DFT results

Experimentally, ZnO (P63mc) has a volume of 11.80 Å³/atom (diffraction). With DFT-PBEsol, we obtain for ZnO in P3m1 a volume of 11.8 Å³/atom.
With DFT-PBEsol, we obtain for As₂AuCuSr₄ in I4mm (remark: doubtful) a density of states within about 0.4 eV of the Fermi level of 0.285 states/eV per atom.
With PET-OMat-S (machine-learned potential), we obtain for CaGeLi in P6₃/mmc a shear modulus (Hill average) of 25.16 GPa, a Young's modulus (Hill average) of 60.67 GPa, an elastic constant C11 of 81.57 GPa, an elastic constant C12 of 17.33 GPa, an elastic constant C13 of 16.88 GPa and an elastic constant C33 of 51.06 GPa.
With DFT (LDA), we obtain for C5H4F2OS2 in C2/c (+1.5% biaxial strain in the (100) plane) a computed band gap of 3.28 eV.
With MS-PBEl, we obtain for Ti2ZrRuN4 in P-6m2 a density of states within about 0.2 eV of the Fermi level of 0.756 states/eV per atom.
With DFT-PBEsol, we obtain for RuZrTaN2 in R3m an energy of formation of -0.90 eV/atom.
Calculations on Al2SSe2 in I41md (at 1 GPa) with GLLB-SC yield a hole mass (harmonic mean over directions) of 0.539 m_e.
Calculations on Ba₂CuO₃ in Immm with SCAN yield a volume of 16.9 Å³/atom.
With SOGGA, we obtain for IrRe₃ in Pm3̄m a shear modulus (Hill average) of 231.1 GPa, a Young's modulus (Hill average) of 585.2 GPa, an elastic constant C11 of 620.4 GPa, an elastic constant C12 of 315.7 GPa, an elastic constant C44 of 305.5 GPa and a Poisson's ratio (Hill average) of 0.266.
Calculations on FeGa₄Sc₂Sn₂ in I4/mmm (biaxial ε∥ = +0.75%, (001) plane) with DFT (LDA) yield an energy relative to the unstrained cell of 1.231 meV/atom and a mean in-plane stress, positive in tension of 1.369 GPa.
Measurements on HgTe (F-43m) find a volume of 33.85 Å³/atom (diffraction). Calculations on HgTe (mercury(II) telluride) in P4₂/mnm with DFT-r2SCAN yield a volume of 37.6 Å³/atom.
Calculations on CdF₆Tl₂Zn in Fm3̄m with AM05 yield a volume of 15.7 Å³/atom.
Calculations on AlFe₂Sc₂ in Immm with DFT-r2SCAN yield an energy of formation of -0.14 eV/atom.
With rVV10, we obtain for S₂Se₂VW in P6̄m2 an elastic constant C13 of 15.25 GPa, an elastic constant C33 of 53.64 GPa, an elastic constant C44 of 12.35 GPa, a largest spin moment on one atom of 0.745 μB and a Poisson's ratio (Hill average) of 0.249.
Calculations on TiNi4 in R-3m with BEEF-vdW (remark: doubtful) yield a net moment of 0.27 μB/atom.
Calculations on Al₂PtSc₆ in P6̄2m with MACE-MPA-0 (machine-learned potential) yield a shear modulus (Hill average) of 29.63 GPa, a Young's modulus (Hill average) of 77.03 GPa, an elastic constant C11 of 100.7 GPa, an elastic constant C12 of 45.43 GPa, an elastic constant C13 of 50.02 GPa and an elastic constant C33 of 86.07 GPa.
Calculations on Co₂Fe₅Ni in I4/mmm ((001) plane strained biaxially by +2%, remaining dimensions unchanged) with PET-OMat-S (machine-learned potential) yield an energy relative to the unstrained cell of 10.35 meV/atom and a mean in-plane stress, positive in tension of 7.042 GPa.
With HSE12, we obtain for Hf3Te2 in I4/mmm (+1.2% biaxial strain in the (001) plane) a density of states within about 0.2 eV of the Fermi level of 0.283 states/eV per atom.
Calculations on AuNiS₂ in P2/c with PET-OMat-S (machine-learned potential) yield an energy of formation of -0.19 eV/atom.
With PBEsol+SOC, we obtain for Cl₄Li₂Mn in I4̄2m a largest spin moment on one atom of 4.331 μB and a largest orbital moment on one atom, in size of 0.003 μB.
With DFT-HSE06, we obtain for Mn₂NNiPt in P4/mmm (external pressure of 10 GPa) a transverse speed of sound in a polycrystal of 3.247 km/s and an elastic Debye temperature of 475.0 K.
With TM, we obtain for AuCu₇In in Imm2 (remark: doubtful: it includes the strain energy of another functional's geometry) an energy of formation of -0.01 eV/atom.
In experiments on PuPt2 (Fd-3m), the volume is 18.53 Å³/atom (diffraction). With DFT-HSE06, we obtain for PuPt2 in Fd-3m a volume of 18.8 Å³/atom.
Calculations on Nb₃Pt₂ in P6₃/mmc with DFT (LDA) yield a computed band gap of 0.00 eV.